First-principles data

PtSiCSn (R3m), at 8 GPa / rev-vdW-DF2 / a-axis length 3.059 Å / unit-cell edge length c 21.71 Å / ρ_calc 10.02 g/cm^3 / mean nearest-neighbour distance 2.068 Å / shortest bond length from Sn to its first coordination sphere 2.207 Å / distance from tin to the furthest atom in its first coordination sphere 2.207 Å
Nb2CSi (Pmmn), at 3 GPa / r2SCAN meta-GGA / a-axis length 3.125 Å / unit cell dimension b 4.779 Å / unit-cell edge length c 7.517 Å / ρ_calc 6.683 g/cm^3 / mean nearest-neighbour distance 2.240 Å / mean distance between the niobium site and the 2 closest atoms 2.142 Å
FeLiS2 (C2/m, no. 12), (001) in-plane biaxial strain of -1.5% / DFT (PBEsol) / a-axis length 5.747 Å / unit cell dimension b 3.332 Å / unit-cell edge length c 5.652 Å / ρ_calc 3.894 g/cm^3 / mean nearest-neighbour distance 2.321 Å / shortest bond length from S to its first coordination sphere 2.252 Å
V3Zr2ErB5 (P6_3/mmc, no. 194) / DFT (PBE) / a-axis length 3.622 Å / unit-cell edge length c 27.41 Å
Sn2AsBr (Pmn2_1, no. 31), (010) in-plane biaxial strain of +1% / rev-vdW-DF2 / a-axis length 4.223 Å / unit cell dimension b 11.44 Å / unit-cell edge length c 4.919 Å / ρ_calc 5.481 g/cm^3 / mean nearest-neighbour distance 2.788 Å / shortest bond length from Br to its first coordination sphere 2.923 Å
W2Mo2S5Se3, sheet / DFT (PBE) / a-axis length 3.237 Å / unit cell dimension b 11.19 Å / mean nearest-neighbour distance 2.444 Å / thickness excluding van der Waals radii 3.483 Å
CdTe / r2SCAN meta-GGA / a-axis length 6.558 Å / ρ_calc 5.652 g/cm^3 / mean nearest-neighbour distance 2.840 Å / shortest bond length from Cd to its first coordination sphere 2.840 Å / distance from cadmium to the furthest atom in its first coordination sphere 2.840 Å [observed: a = 6.483 Å (zinc blende), density = 5.86 g/cm³ (cubic)]
MoS2, sheet / DFT (PBE) / a-axis length 3.183 Å / mean nearest-neighbour distance 2.413 Å / thickness excluding van der Waals radii 3.127 Å
GaEuO3 (C2/m, no. 12), ε_[100] = +0.8%, uniaxial / DFT (PBEsol) / a-axis length 13.01 Å / unit cell dimension b 3.652 Å / unit-cell edge length c 5.806 Å / ρ_calc 6.505 g/cm^3 / mean nearest-neighbour distance 1.976 Å / shortest bond length from Eu to its first coordination sphere 2.313 Å
In2GaAsSb2 (Imm2) / DFT (PBE) / a-axis length 4.482 Å / unit cell dimension b 13.49 Å / unit-cell edge length c 6.331 Å / ρ_calc 5.358 g/cm^3 / mean nearest-neighbour distance 2.658 Å / shortest bond length from Sb to its first coordination sphere 2.688 Å
VInSr2O6 (Fm-3m, no. 225) / r2SCAN meta-GGA / a-axis length 7.973 Å / ρ_calc 5.726 g/cm^3 / mean nearest-neighbour distance 2.085 Å / shortest bond length from V to its first coordination sphere 1.870 Å / distance from vanadium to the furthest atom in its first coordination sphere 1.870 Å
Mg4Cd3S4Se3 (R3m, no. 160), (11-20) in-plane biaxial strain of -2.4% / DFT (PBEsol) / a-axis length 4.088 Å / unit-cell edge length c 69.07 Å / ρ_calc 3.891 g/cm^3 / mean nearest-neighbour distance 2.470 Å / shortest bond length from Se to its first coordination sphere 2.522 Å / distance from selenium to the furthest atom in its first coordination sphere 2.615 Å
BiLiGe2O6 (P4/mmm, no. 123) / DFT (PBE) / a-axis length 3.773 Å / unit-cell edge length c 7.675 Å / ρ_calc 6.946 g/cm^3 / mean nearest-neighbour distance 2.035 Å / shortest bond length from Ge to its first coordination sphere 1.820 Å / distance from germanium to the furthest atom in its first coordination sphere 2.018 Å
SnSiO4 (Cmmm) / DFT (PBEsol) / a-axis length 6.275 Å / unit cell dimension b 6.437 Å / unit-cell edge length c 2.956 Å / ρ_calc 5.862 g/cm^3 / mean nearest-neighbour distance 1.839 Å / shortest bond length from Sn to its first coordination sphere 2.020 Å
GaInSSe, isolated sheet / DFT (PBEsol) / a-axis length 3.790 Å / mean nearest-neighbour distance 2.493 Å / thickness excluding van der Waals radii 4.993 Å
SrBaF2Cl2 (R-3m, no. 166) / DFT (PBEsol) / a-axis length 4.308 Å / unit-cell edge length c 28.11 Å / ρ_calc 3.682 g/cm^3 / mean nearest-neighbour distance 2.781 Å
NbTaLi2O6 (C2, no. 5), (001) in-plane biaxial strain of -3% / DFT (PBE) / a-axis length 4.947 Å / unit cell dimension b 9.431 Å / unit-cell edge length c 5.136 Å / ρ_calc 5.457 g/cm^3 / mean nearest-neighbour distance 1.986 Å / shortest bond length from Nb to its first coordination sphere 1.954 Å
Co4CrY (Immm, no. 71) / DFT (PBE) / a-axis length 5.005 Å / unit cell dimension b 7.753 Å / unit-cell edge length c 8.628 Å
Ni2H (R-3m, no. 166) / DFT (PBE) / a-axis length 2.562 Å / unit-cell edge length c 12.56 Å / ρ_calc 8.260 g/cm^3 / mean nearest-neighbour distance 1.831 Å / shortest bond length from H to its first coordination sphere 1.831 Å / distance from hydrogen to the furthest atom in its first coordination sphere 1.831 Å
Al2In2NAs3 (Pm, no. 6), ε_[100] = +2.4%, uniaxial / DFT-LDA / a-axis length 5.543 Å / unit cell dimension b 3.771 Å / unit-cell edge length c 7.959 Å / ρ_calc 5.215 g/cm^3 / mean nearest-neighbour distance 2.254 Å / shortest bond length from As to its first coordination sphere 2.418 Å
SnBaO2 (R3m, no. 160) / DFT (PBE) / a-axis length 4.206 Å / unit-cell edge length c 16.96 Å / ρ_calc 5.520 g/cm^3 / mean nearest-neighbour distance 2.269 Å
ScGe2SbS5 (P3m1, no. 156), (0001) in-plane biaxial strain of +2% / rev-vdW-DF2 / a-axis length 3.884 Å / unit-cell edge length c 15.08 Å / ρ_calc 3.980 g/cm^3 / mean nearest-neighbour distance 2.649 Å / shortest bond length from S to its first coordination sphere 2.527 Å / distance from sulfur to the furthest atom in its first coordination sphere 2.939 Å
GeBi3SbS7 (P3m1), -3% biaxial strain in the (0001) plane / rev-vdW-DF2 / a-axis length 3.855 Å / unit-cell edge length c 22.29 Å / ρ_calc 6.056 g/cm^3 / mean nearest-neighbour distance 2.722 Å / shortest bond length from Sb to its first coordination sphere 2.663 Å / distance from antimony to the furthest atom in its first coordination sphere 2.893 Å
fcc Ir (Fm-3m), at 15 GPa / r2SCAN meta-GGA / a-axis length 3.807 Å / ρ_calc 23.14 g/cm^3 / mean nearest-neighbour distance 2.692 Å / shortest bond length from Ir to its first coordination sphere 2.692 Å / distance from iridium to the furthest atom in its first coordination sphere 2.692 Å / dilatation ΔV/V -3.559 % [observed: Ir (Fm-3m) at ambient pressure: a = 3.84 Å; Ir (fcc, Fm-3m) at ambient pressure: density = 22.5 g/cm³ (293 K)]
SnS2, isolated sheet / DFT (PBE) / a-axis length 3.699 Å / mean nearest-neighbour distance 2.598 Å / thickness excluding van der Waals radii 2.959 Å / shortest bond length from S to its first coordination sphere 2.598 Å / distance from sulfur to the furthest atom in its first coordination sphere 2.598 Å
GaScN2 (Cm, no. 8) / DFT-LDA / a-axis length 11.30 Å / unit cell dimension b 3.352 Å / unit-cell edge length c 7.673 Å / ρ_calc 4.927 g/cm^3 / mean nearest-neighbour distance 1.966 Å / conventional unit cell angle β 96.84 °
Cr2O3 (R-3c), -0.5% biaxial strain in the (0001) plane / DFT (PBEsol) / a-axis length 4.830 Å / unit-cell edge length c 13.82 Å / ρ_calc 5.424 g/cm^3 / mean nearest-neighbour distance 1.938 Å / shortest bond length from O to its first coordination sphere 1.938 Å / distance from oxygen to the furthest atom in its first coordination sphere 1.999 Å [observed: unstrained Cr2O3 (corundum, R-3c): a = 4.952, c = 13.599 Å; unstrained Cr2O3 (eskolaite, R-3c): density = 5.21 g/cm³ (298 K)]
PdCo3 (Imm2, no. 44), spin-unpolarized / DFT (PBE) / a-axis length 2.577 Å / unit cell dimension b 8.257 Å / unit-cell edge length c 4.390 Å / ρ_calc 10.07 g/cm^3 / mean nearest-neighbour distance 2.485 Å
orthorhombic HfSrO3 (Pnma, no. 62), (001) in-plane biaxial strain of +1.2% / DFT (PBEsol) / a-axis length 5.849 Å / unit cell dimension b 8.224 Å / unit-cell edge length c 5.684 Å / ρ_calc 7.631 g/cm^3 / mean nearest-neighbour distance 2.170 Å / shortest bond length from O to its first coordination sphere 2.080 Å [observed: HfSrO3 (Pnma): a = 5.765, b = 8.134, c = 5.752 Å (powder, neutron diffraction, on the paper's own axes); unstrained HfSrO3 (orthorhombic perovskite, Pnma): density = 7.6 g/cm³]
Fe2CO (R-3m, no. 166), spin-polarized, FM / DFT-LDA / a-axis length 2.855 Å / unit-cell edge length c 13.96 Å / ρ_calc 7.060 g/cm^3 / mean nearest-neighbour distance 1.966 Å
Ba4SbNbS8 (C2/m, no. 12) / DFT (PBE) / a-axis length 16.59 Å / unit cell dimension b 4.963 Å / unit-cell edge length c 10.04 Å / ρ_calc 4.302 g/cm^3 / conventional unit cell angle β 107.8 °
PtNiPd2Ge4 (Pm, no. 6), (100) in-plane biaxial strain of +1.5% / DFT (PBEsol) / a-axis length 5.530 Å / unit cell dimension b 3.632 Å / unit-cell edge length c 6.170 Å / ρ_calc 10.14 g/cm^3 / mean nearest-neighbour distance 2.443 Å / shortest bond length from Ni to its first coordination sphere 2.406 Å